Calculated properties

formula, symmetry, theory, atomic volume [Å³ per atom], experimental value
cubic K3OI, "Pm-3m, no. 221", PBEsol+D4, 28.5, volume = 29.49 Å³/atom (diffraction)
ScAg2Zn, Fm-3m, optB88-vdW, 17.7, -
orthorhombic BeZnSe2, "Pmn21, no. 31", PBEsol+D3, 19.0, -
Sn4SSe2Te, C2/m, DFT-PBEsol, 26.7, -